[PBE] matlockite-type SrFCl in P4/nmm, La substituting for Sr, 1 in 8: cell length a = 4.131 angstrom, lattice parameter c = 7.121 angstrom, avg. dopant–NN distance (4 neighbors) = 2.536 angstrom, relative change in mean atomic volume = -0.691 %
[LDA] MgSc2Ga2 in P4/mbm, neutral Mg_Sc defect, 30-atom host supercell, chemical potentials taken from the elemental phases (remark: doubtful: it includes the strain energy of another functional's geometry): ΔE_f = 1.17 eV
[PBEsol] CoNi3Si4 in Pm: volume = 11.7 Å3/atom
[HSE06@PBE] ordered Mg0.5Zn0.5O in R-3m, neutral Mg_Zn defect, 28-atom host supercell: theoretical maximum gap around the Fermi energy = 4.627 eV, theoretical gap between the highest occupied and lowest unoccupied levels = 4.627 eV; vs experiment: Mg0.5Zn0.5O (alloy): band gap 4.5 eV (film, metastable solid solution)
[MACE-MPA-0 (machine-learned potential)] ordered BiSbTe0.25Se2.75 in Pm (remark: doubtful: it includes the strain energy of another functional's geometry): ΔE_mix vs. C2/m BiSbTe3 and C2/m BiSbSe3 = -2.879 meV atom⁻¹
[PBEsol] WCoSi (100) surface in Pnma, t_film = 6.0 Å: γ_surf = 3.45 J m-2
[r²SCAN] LaCu2Sn2 in P4/nmm, (100) surface, 6.8 Å film (remark: doubtful): DOS near E_F (about ±0.2 eV) = 0.483 states/eV per atom
[PBE+D3(BJ)] ordered BeI0.5Br1.5 in Cm: static relative permittivity = 4.2
[r2SCAN+D3(BJ)] ordered Na0.5Li0.5Ta0.25Nb0.75O3 in R3 (remark: doubtful: the cell and its end members may not have kept one structure): ΔE_mix vs. R3 NaLiNb2O6 and R3 NaLiTa2O6 = 1.430 meV atom⁻¹
[BLYP] PdSe (palladium(II) selenide) in P63/mmc, (11-20) face, t_film = 7.6 Å: vacuum work function = 4.85 eV
[rSCAN] HfSTe in P3m1, two-dimensional (2D) nanosheet, 3-layer stack: DOS near E_F (about ±0.2 eV) = 0.154 states/eV per atom
[r²SCAN] Si4Ge3C in P3m1: heat of formation = 0.28 eV atom⁻¹
[r²SCAN] PbPTe3, two-dimensional (2D) nanosheet: cell length a = 7.465 angstrom, thickness between the outermost atoms = 3.749 angstrom
[PBE] ScPb2NbO6 in Amm2: theoretical maximum gap around the Fermi energy = 2.870 eV, theoretical gap between the highest occupied and lowest unoccupied levels = 2.870 eV; vs experiment: ScPb2NbO6 (alloy, Pm-3m): band gap 3.2 eV (optical absorption edge)
[AM05] GaAlO3, two-dimensional (2D) nanosheet (remark: doubtful): ionization energy = 8.51 eV
[r²SCAN] zirconium carbosulfide MAX phase, neutral S_i defect, 32-atom host supercell: DOS near E_F (about ±0.4 eV) = 0.243 states/eV per atom
[LDA] Ti2Ga in P63/mmc, Zn_Ga defect, 1 out of 12: ΔE_sub = 0.99 eV
[PBEsol] Na (sodium) in Im-3m: DOS near E_F (about ±0.4 eV) = 0.471 states/eV per atom
[r²SCAN] NaOH (sodium hydroxide), two-dimensional (2D) nanosheet: conduction band minimum below the vacuum level = 1.10 eV
[LDA] CdI2-type hafnium diselenide, two-dimensional (2D) nanosheet, 4-layer stack (remark: doubtful: the gap is so narrow that the bands may be inverted): average electron effective mass = 0.33 m_e
[LAK] Zr2AlC MAX phase, neutral Zr_Al defect, 32-atom host supercell, chemical potentials taken from the elemental phases (remark: doubtful: it includes the strain energy of another functional's geometry): ΔE_f = 1.15 eV
[PBEsol] FeCoB2 in Pmn21, (100) surface, 9.0 Å film: average nearest-neighbor distance ⟨d_NN⟩ = 1.925 angstrom, film thickness (nucleus to nucleus) = 7.418 angstrom, shortest interatomic contact = 1.792 angstrom
[PBE] rock-salt strontium telluride in Fm-3m: polycrystalline P-wave velocity = 3.711 km s⁻¹, aggregate shear-wave velocity V_S = 2.188 km s⁻¹, Debye temperature (elastic) = 215.3 K
[MS2] RuCoAl4 (11-20) surface in R-3m, t_film = 8.1 Å: DOS near E_F (about ±0.2 eV) = 0.603 states/eV per atom